Substitutional Sn on the Pd site in rhombohedral Cr3PdN (R-3m, rhombohedral) (1 out of 7) was studied in PET-OMat-S (machine-learned potential) (remark: not the ground state), where its substitution energy E_sub equals 0.44 eV. Within r2SCAN+rVV10, Sn substituting for Ti in TiBr2I (Cmcm) (1 in 8) (remark: doubtful: the cells may be in different spin or electronic states, so their differences needn't come from the stated change) is found to have an electronic density of states near the Fermi level (within about 0.4 eV) of 0.292 states/eV per atom, a spin polarization P close to the Fermi level of 48.74 %, a net spin magnetisation per cell of 2.023 μB and a largest local magnetic moment (spin contribution) of 0.960 μB. Within LDA (VWN), tetragonal Au2AgZn (P4/mmm, tetragonal) is found to have a calculated VBM–CBM gap of 0.00 eV. Within MGGAC, orthorhombic Nb3SiN(110) (Cmcm, orthorhombic) (12.5 Å thick) is found to have an electronic density of states near the Fermi level (within about 0.2 eV) of 0.506 states/eV per atom. Within LDA, a sheet of LaI3 (Cmcm) (1 layer) is found to have a calculated VBM–CBM gap of 2.13 eV. In the lab, bulk LaI3 (Cmcm) shows a band gap of 3.3 eV. cotunnite HfO2 was studied in r2SCAN, where its average volume per atom equals 9.9 Å^3/atom. When HfO2 (P21/c) is measured, the volume is 11.53 Å³/atom (diffraction). A neutral Nb-site vacancy in monoclinic Nb2W5Mo5 (C2/m, monoclinic) (36 atoms per supercell, pure elements as reference) was studied in HSE06 (remark: doubtful: it includes the strain energy of another functional's geometry), where its formation energy equals 4.78 eV. Within r2SCAN, a neutral Ti-site vacancy (site 1 of 2) in hexagonal Ti6ZnBi (P-6m2, hexagonal) (24 atoms per supercell, pure elements as reference) is found to have a formation energy of 1.38 eV. Within HSE06, tetragonal Sc3PdO(100) (I4/mcm, tetragonal) (12.1 Å thick) is found to have a work function of 2.92 eV. Ca2Pd4SnGe3 (P-4m2) was studied in MS1, where its electronic density of states near the Fermi level (within about 0.4 eV) equals 0.472 states/eV per atom. hexagonal CaYPt4In2 (P-6m2, hexagonal) was studied in r2SCAN, where its electronic density of states near the Fermi level (within about 0.4 eV) equals 0.415 states/eV per atom. Within r2SCAN, substitutional Y on the La site in orthorhombic La2ScPd4Sb3 (C222, orthorhombic) (1 out of 6) is found to have an electronic density of states near the Fermi level (within about 0.4 eV) of 0.473 states/eV per atom. orthorhombic Sr2Ir3AuGa4 (C222, orthorhombic) was studied in r2SCAN, where its electronic density of states near the Fermi level (within about 0.4 eV) equals 0.453 states/eV per atom. monoclinic InGa3N2As2(010) (Cm, monoclinic) (9.0 Å thick) was studied in r2SCAN, where its E_vac − E_VBM equals 4.69 eV. Within TPSS, a neutral Al-on-Fe antisite in tetragonal Fe2Al3 (I4/mmm, tetragonal) (25-atom supercell, Fe-rich conditions) (remark: doubtful: it includes the strain energy of another functional's geometry) is found to have a formation energy of 1.58 eV. Within r2SCAN+D3(BJ)-ATM, trigonal Sc3AgAu2Al3 (P31c, trigonal) is found to have an electronic density of states near the Fermi level (within about 0.4 eV) of 0.353 states/eV per atom. Within rev-vdW-DF2, a slab model of the (001) surface of MgZrN2 (thickness ≈ 11 Å, indexed as {11-20} in the underlying hexagonal cell) is found to have an EA of 2.43 eV. Substitutional Fe on the Ni site in cubic ScRhNiZn (F-43m, cubic) (1 out of 8) was studied in optPBE-vdW, where its substitution energy E_sub equals 0.87 eV. Within PBEsol, monoclinic Sc2Mn2Ga2C(010) (C2/m, monoclinic) (8.2 Å thick) is found to have a work function of 3.71 eV. Substitutional Co on the Pd site (4-fold site) in tetragonal Y2Pd3ZnSi4 (P-4m2, tetragonal) (1 out of 12) was studied in r2SCAN, where its electronic density of states near the Fermi level (within about 0.4 eV) equals 0.339 states/eV per atom. rhombohedral Ti2GaC(11-20) (R3m, rhombohedral) (4.6 Å thick) was studied in PBEsol, where its work function equals 3.58 eV. A neutral Rh-on-Yb antisite in C15 YbRh2 (24-atom supercell, Yb-rich conditions) was studied in r2SCAN (remark: doubtful: it includes the strain energy of another functional's geometry), where its formation energy equals 4.50 eV. triclinic K2N2F (P-1, triclinic) was studied in SOGGA, where its electronic density of states near the Fermi level (within about 0.4 eV) equals 0.385 states/eV per atom. Substitutional Ni on the Co site in orthorhombic SrCo2Ga3 (Cmcm, orthorhombic) (1 out of 8) was studied in r2SCAN+rVV10, where its electronic density of states near the Fermi level (within about 0.4 eV) equals 0.648 states/eV per atom. trigonal MgYNi2Ga2(10-10) (P-3m1, trigonal) (3.6 Å thick) was studied in r2SCAN, where its mean nearest-neighbour distance equals 2.452 Å, its film thickness measured between the outermost atomic centers equals 2.759 Å and its min. internuclear distance equals 2.270 Å. Within r2SCAN+rVV10, hexagonal MoRu4Co (P-6m2, hexagonal) (remark: doubtful: it includes the strain energy of another functional's geometry) is found to have a formation energy of 0.11 eV per atom. Within HSE06, an atomically thin sheet of monoclinic NbW2S3Te3 (Cm, monoclinic) (2-layer slab) is found to have an electronic density of states near the Fermi level (within about 0.2 eV) of 0.292 states/eV per atom. Within HSE06, substitutional Pb on the Mo site in alpha-MoTe2 (1 out of 8) (remark: doubtful: it includes the strain energy of another functional's geometry) is found to have a substitution energy E_sub of 3.94 eV. Substitutional P on the S site (site 1 of 3) in hexagonal La3MnGaS7 (P63, hexagonal) (1 out of 14) was studied in SevenNet-0 (machine-learned potential) (remark: not the ground state), where its substitution energy E_sub equals 2.11 eV. The (100) surface of BaFeP (P4/nmm) (5.7 Å film) was studied in PBEsol, where its magnetization M equals 0.20 μB per atom. Within PBEsol, trigonal AgMnSe2(10-10) (P-3m1, trigonal) (9.8 Å thick) is found to have an electronic density of states near the Fermi level (within about 0.2 eV) of 0.360 states/eV per atom, a spin polarization P close to the Fermi level of 92.11 % and a largest local magnetic moment (spin contribution) of 3.936 μB. Within r2SCAN, monoclinic Ta4NbFe (C2/m, monoclinic) is found to have a calculated VBM–CBM gap of 0.00 eV.